| Crystal | Space group | Case | observed | Method | Remark | Result |
|---|---|---|---|---|---|---|
| Cd₃Se₂Te | Cmc2₁ | -2.4% uniaxial deformation along [100] | - | PET-OMAD-S+D3(BJ) (machine-learned potential) | - | lowest ω_opt(Γ) (< 0 if imaginary) 25.06 cm^-1 |
| ordered W₀.₅Mo₀.₅S₂ | P6̄m2 | -1% uniaxial deformation along [11̄00] | unstrained W0.5Mo0.5S2 (alloy, 2H, P63/mmc): smallest direct gap 1.94 eV (80 K, reflectance spectroscopy) | GLLB-SC | - | computed smallest direct gap 1.903 eV |
| indium monosulfide | C2/m | - | InS (β, orthorhombic, Pnnm): band gap 2.07 eV (indirect) | PBE+D3 | doubtful: it relaxed to a cell whose proportions differ from the given one's by over 8% | computed Eg 1.37 eV |
| AlInN2 | R-3m | +2.25% uniaxial strain along [0001] | - | PET-OMat-S (machine-learned potential) | - | elastic strain energy 6.931 meV/atom; uniaxial stress (+ tensile, − compressive) 9.439 GPa |
| SnWO₅ | I4mm | - | - | r²SCAN | - | cell volume per atom 18.5 Å³ per atom |
| hexagonal tungsten disilicide | P6₂22 | - | WSi2 (C11 tetragonal, I4/mmm): formation enthalpy -22 kcal/mol, or -0.318 eV/atom | LDA | - | ΔHf -0.36 eV atom⁻¹ |
| TaSnPt₂Se₈ | P2/m | - | - | vdW-DF-C09 | - | density of states within about 0.4 eV of the Fermi energy 0.450 states/eV per atom |
| Ti₂SnO₆ | C222 | - | - | PBE+U | doubtful | hole effective mass mh* harmonically averaged over directions 2.857 m0 |